DFT results

When Hf3PtZn2 in P-3m1 is calculated with optB86b-vdW, the volume is 17.8 Å³/atom.

When rhombohedral ordered In$_{0.5}$Ga$_{0.5}$P$_{0.75}$As$_{0.25}$ in R3m is calculated with GFN1-xTB (tight binding), the volume is 24.4 Å³/atom.

We ran HSE06 hybrid DFT on rhombohedral ordered Hg$_{0.4}$Zn$_{0.6}$S in R3m (-1% uniaxial strain parallel to [11$\bar{2}$0]) and found that its volume is 22.2 Å³/atom.

When rhombohedral BaBiO$_3$ in R3 is calculated with DFT (PBEsol), the volume is 17.9 Å³/atom. Experiment gives BaBiO3 (C2/m) a volume of 16.51 Å³/atom (diffraction).

When rhombohedral Y$_2$ZnNi$_3$ in R$\bar{3}$m is calculated with HSE06 hybrid DFT, the volume is 16.2 Å³/atom.

We ran r2SCAN meta-GGA on tetragonal ZrWMo$_2$Si$_8$ in P4/mmm and found that its volume is 14.1 Å³/atom.

When HfZrN2O in I4mm is calculated with SevenNet-0 (machine-learned potential), the volume is 17.9 Å³/atom.

When Ca4Pt2FeNiN2 in I4/mmm is calculated with r2SCAN meta-GGA, the volume is 17.5 Å³/atom.

We ran r2SCAN meta-GGA on monoclinic Li$_4$Sr$_3$SnPbN$_6$ in Cm and found that its volume is 14.9 Å³/atom.

When Rb2MgSiSe4 in I-42m is calculated with DFT (PBEsol), the volume is 27.8 Å³/atom.

We ran HSE06 hybrid DFT on tetragonal Y$_3$CuZn$_2$ in P4/mmm and found that its volume is 22.5 Å³/atom.

When smithsonite (ZnCO$_3$) (at a pressure of 3 GPa) is calculated with PET-MAD-S 1.6 (machine-learned potential), the volume is 9.1 Å³/atom. Experiment gives ZnCO3 (R-3c) at ambient pressure a volume of 9.39 Å³/atom (diffraction).

When AlB2-type ScB$_2$ in P6/mmm ((0001) in-plane biaxial strain of -0.8%) is calculated with DFT (PBEsol), the volume is 9.7 Å³/atom. Experimentally, unstrained ScB2 (P6/mmm) has a volume of 10.08 Å³/atom (diffraction).

We ran WC on geikielite (MgTiO$_3$) and found that its volume is 10.3 Å³/atom. Measurements on it find a volume of 10.25 Å³/atom (diffraction).

When orthorhombic Hf$_3$PbO$_8$ in Immm is calculated with PET-MAD-S 1.6 (machine-learned potential), the volume is 12.9 Å³/atom.

When orthorhombic ordered In$_{0.25}$Al$_{0.75}$P$_{0.5}$As$_{0.5}$ in Cmm2 is calculated with PET-MAD-S 1.6 (machine-learned potential), the volume is 22.9 Å³/atom.